First-principles data

trigonal Rb2Sb2Al2O7 (No. 164), F replacing O (5-fold site), substituted fraction x = 1/14 | MS-B86bl (remark: doubtful: it includes the strain energy of another functional's geometry) | energy of substitution: 0.17 eV
monoclinic MgV2O2F6 (No. 5), neutral O self-interstitial, 33-site supercell | r²SCAN | largest displacement of a host atom: 1.089 angstrom
rhombohedral In3GaO6 (No. 148), Si replacing Ga (site 1 of 2), substituted fraction x = 1/4 | r2SCAN-L (remark: doubtful: it includes the strain energy of another functional's geometry) | energy of substitution: -1.08 eV
trigonal Sr3CaAl8 (No. 156), neutral Al-site vacancy (site 1 of 4), 36-site supercell | LDA | electronic density of states near the Fermi level (within about 0.4 eV): 0.508 states/eV per atom
rhombohedral CoPtNi3 (No. 160), (11-20) facet, 5.1 Å thin film | HSEsol (remark: doubtful: it includes the strain energy of another functional's geometry) | surface energy σ: 2.08 J m-2
monoclinic Y4N2S2Se (No. 12), (010) facet, 7.6 Å thin film | AM05 | theoretical electronic band gap: 1.67 eV
cubic Zr4Co7Ge6 (No. 229), Sr replacing Zr, substituted fraction x = 1/8 | LDA | electronic density of states near the Fermi level (within about 0.4 eV): 0.542 states/eV per atom
hexagonal TiNi3 (No. 194) | r²SCAN (remark: doubtful: it includes the strain energy of another functional's geometry) | formation energy from the elements: -0.45 eV/atom [lab value: TiNi3 (DO24, P63/mmc): formation enthalpy -140 kJ/mol]
monoclinic Hf3ZrS4Se4 (No. 10) | LDA | theoretical width of the largest electronic gap close to EF: 0.341 eV | theoretical electronic gap between occupied and empty levels: 0.341 eV
orthorhombic Ca3Ga2Ge2 (No. 71) | HSE06 | theoretical electronic band gap: 0.00 eV
hexagonal ZrPdSn (No. 194), neutral antisite Pd on the Sn sublattice, 36-site supercell | vdW-DF-cx | electronic density of states near the Fermi level (within about 0.4 eV): 0.559 states/eV per atom
Sn3TeO4Br2 (Amm2) | MACE-MPA-0 (machine-learned potential) (remark: doubtful: it relaxed to a cell whose proportions differ from the given one's by over 8%) | Debye temperature derived from elastic moduli: 218.2 K
tetragonal EuHBr (No. 129), (100) facet, 10.1 Å thin film | HSE06 | magnetic moment per atom: 2.33 μB per atom
monoclinic WP2 (No. 12), (010) facet, 4.7 Å thin film | HSE06 | work function Φ: 5.01 eV
hexagonal Zr5Pb3Te (No. 193), neutral Pb-site vacancy, 36-site supercell | r²SCAN | electronic density of states near the Fermi level (within about 0.4 eV): 0.582 states/eV per atom
Fe (Fm-3m) | rMS-RPBEl (remark: doubtful) | atomic volume: 12.0 Å^3/atom [lab value: Fe (Im-3m): volume 11.73 Å³/atom (diffraction)]